{"formula": "B2 RhIn", "xc": "PET-OMat-S (machine-learned potential)", "remark": "without LO-TO splitting", "ω_max(Γ) [1/cm]": 164}
{"formula": "orthorhombic HfNbTa2Ge2", "sg": "Cmcm, orthorhombic", "xc": "PET-MAD-S 1.6 (machine-learned potential)", "remark": "without LO-TO splitting", "ω_max(Γ) [1/cm]": 263}
{"formula": "rhombohedral BiGaSe3", "sg": "R3m, rhombohedral", "xc": "rVV10", "remark": "without LO-TO splitting", "ω_max(Γ) [1/cm]": 195}
{"formula": "1T-PdSe2", "xc": "HSE06", "remark": "without LO-TO splitting", "ω_max(Γ) [1/cm]": 249, "experiment": "PdSe2 (orthorhombic puckered pentagonal layered, Pbca): highest zone-centre phonon = 271.5 cm⁻¹ (300 K, Raman)"}
{"formula": "tetragonal Bi2OS2", "sg": "P4/nmm, tetragonal", "case": "+3% biaxial strain in the (110) plane", "xc": "rVV10", "remark": "without LO-TO splitting", "ω_max(Γ) [1/cm]": 432}
{"formula": "monoclinic ZrTiS4", "sg": "P2/m, monoclinic", "xc": "rVV10", "remark": "without LO-TO splitting", "ω_max(Γ) [1/cm]": 332}
{"formula": "rhombohedral VNbMoP3", "sg": "R3, rhombohedral", "case": "-1.6% biaxial strain in the (0001) plane", "xc": "r2SCAN", "remark": "without LO-TO splitting", "ω_max(Γ) [1/cm]": 418}
{"formula": "cubic CsCdCl3", "sg": "Pm-3m, cubic", "case": "+3% biaxial strain in the (001) plane", "xc": "PBEsol", "remark": "without LO-TO splitting", "ω_max(Γ) [1/cm]": 259}
{"formula": "orthorhombic B2Se3", "sg": "Cmc2_1, orthorhombic", "xc": "r2SCAN", "remark": "without LO-TO splitting", "ω_max(Γ) [1/cm]": 626}
{"formula": "monoclinic Sn2PtS3Se3", "sg": "Cm, monoclinic", "case": "-1% biaxial strain in the (001) plane", "xc": "rVV10", "remark": "without LO-TO splitting", "ω_max(Γ) [1/cm]": 305}
{"formula": "gamma-MgH2", "case": "started as Pbcn", "xc": "PBEsol", "remark": "without LO-TO splitting", "ω_max(Γ) [1/cm]": 1465}
{"formula": "tetradymite (Bi2Te2S)", "sg": "R-3m", "case": "+3.38% shear strain between [1-100] and [0001]", "xc": "r2SCAN+rVV10", "remark": "without LO-TO splitting", "ω_max(Γ) [1/cm]": 204}
{"formula": "rhombohedral Y2TeS", "sg": "R3m, rhombohedral", "xc": "PBEsol", "remark": "without LO-TO splitting", "ω_max(Γ) [1/cm]": 314}
{"formula": "orthorhombic CaLaNi2Si4", "sg": "Amm2, orthorhombic", "case": "at 4 GPa", "xc": "PET-MAD-S 1.6 (machine-learned potential)", "remark": "without LO-TO splitting", "ω_max(Γ) [1/cm]": 398}
{"formula": "L21 FeCo2Ga", "case": "+1.6% biaxial strain in the (001) plane", "xc": "HSE06", "remark": "without LO-TO splitting", "ω_max(Γ) [1/cm]": 254}
{"formula": "hexagonal Rb2Ga2SiGe", "sg": "P-6m2, hexagonal", "case": "+1% biaxial strain in the (0001) plane", "xc": "MACE-MPA-0 (machine-learned potential)", "remark": "without LO-TO splitting", "ω_max(Γ) [1/cm]": 274}
{"formula": "MoRuIrO6", "sg": "P3m1", "case": "-1% biaxial strain in the (0001) plane", "xc": "PET-OMat-S (machine-learned potential)", "remark": "without LO-TO splitting", "ω_max(Γ) [1/cm]": 597}
{"formula": "rhombohedral CaZnO2", "sg": "R-3m, rhombohedral", "xc": "SevenNet-l3i5 (machine-learned potential)", "remark": "without LO-TO splitting", "ω_max(Γ) [1/cm]": 762}
{"formula": "AlB2-type NbB2", "sg": "P6/mmm", "case": "+1.6% biaxial strain in the (10-10) plane, other dimensions held", "xc": "PBEsol+SOC", "remark": "without LO-TO splitting", "ω_max(Γ) [1/cm]": 795}
{"formula": "L10 NbIr", "case": "-1.6% biaxial strain in the (110) plane", "xc": "PBEsol", "remark": "without LO-TO splitting", "ω_max(Γ) [1/cm]": 215}
{"formula": "trigonal FrK2F3", "sg": "P-3m1, trigonal", "xc": "PBEsol", "remark": "without LO-TO splitting", "ω_max(Γ) [1/cm]": 268}
{"formula": "triclinic AgSiF6", "sg": "P-1, triclinic", "xc": "MACE-MPA-0 (machine-learned potential)", "remark": "without LO-TO splitting", "ω_max(Γ) [1/cm]": 747}
{"formula": "hexagonal MoAs2", "sg": "P6_3/mmc, hexagonal", "case": "on the lattice of CrAs2", "xc": "HSE06", "remark": "without LO-TO splitting", "ω_max(Γ) [1/cm]": 461}
{"formula": "rhombohedral Hg3Zn2Se5", "sg": "R3m, rhombohedral", "xc": "Stillinger-Weber (force field)", "remark": "without LO-TO splitting", "ω_max(Γ) [1/cm]": 319}
{"formula": "tetragonal Rb2AsCl5", "sg": "I4mm, tetragonal", "xc": "MACE-MPA-0 (machine-learned potential)", "remark": "without LO-TO splitting", "ω_max(Γ) [1/cm]": 358}
{"formula": "hexagonal BaNi3Ga2", "sg": "P6/mmm, hexagonal", "xc": "BEEF-vdW", "remark": "without LO-TO splitting", "ω_max(Γ) [1/cm]": 235}
{"formula": "rhombohedral Fe2AlGa3O8", "sg": "R-3m, rhombohedral", "xc": "PBEsol", "remark": "not the ground state; without LO-TO splitting", "ω_max(Γ) [1/cm]": 671}
{"formula": "β-Sn", "case": "-1.2% uniaxial strain along [100]", "xc": "PBEsol", "remark": "without LO-TO splitting", "ω_max(Γ) [1/cm]": 133, "experiment": "unstrained Sn (beta-Sn, body-centred tetragonal, I41/amd): highest zone-centre phonon = 125.1 cm⁻¹ (300 K, Raman scattering)"}
{"formula": "Ti3InN", "sg": "Pm-3m", "xc": "r2SCAN", "remark": "without LO-TO splitting", "ω_max(Γ) [1/cm]": 580}
{"formula": "MgMo2O4", "sg": "Fd-3m", "case": "at 12 GPa", "xc": "r2SCAN", "remark": "without LO-TO splitting", "ω_max(Γ) [1/cm]": 808}
{"formula": "WP2", "sg": "Cmc21", "case": "-1% biaxial strain in the (001) plane", "xc": "PBEsol", "remark": "without LO-TO splitting", "ω_max(Γ) [1/cm]": 544, "experiment": "unstrained WP2 (Cmc21): highest zone-centre phonon = 550 cm⁻¹ (single crystal, Raman scattering)"}
{"formula": "ZrSSe", "sg": "P21/m", "case": "-0.75% biaxial strain in the (100) plane", "xc": "optPBE-vdW", "remark": "without LO-TO splitting", "ω_max(Γ) [1/cm]": 307}